RbTmO2 (R-3m): calculated and measured properties

Lattice constant a: calculated: PBEsol 3.425 Å | expt.: 3.44 Å (diffraction)
Volume: calculated: MACE-MPA-0 (machine-learned potential) 16.97 Å³/atom; r2SCAN 16.38 Å³/atom; PET-OMat-S (machine-learned potential) 16.87 Å³/atom; OFR2 16.35 Å³/atom; PBE 16.83 Å³/atom; PBEsol 16.26 Å³/atom | expt.: 16.57 Å³/atom (diffraction)
Lattice constant c: calculated: PBEsol 19.2 Å | expt.: 19.4 Å (α-NaFeO2 type)